First-principles data

Pd by DFT (PBEsol) -> Drude plasma energy (mean over directions) 7.485 eV, resistivity times mean free path, ρλ (mean over directions) 4.042 10⁻¹⁶ Ω m²; vs observed: plasma energy 5.46 eV (Drude fit by eye to infrared optical constants)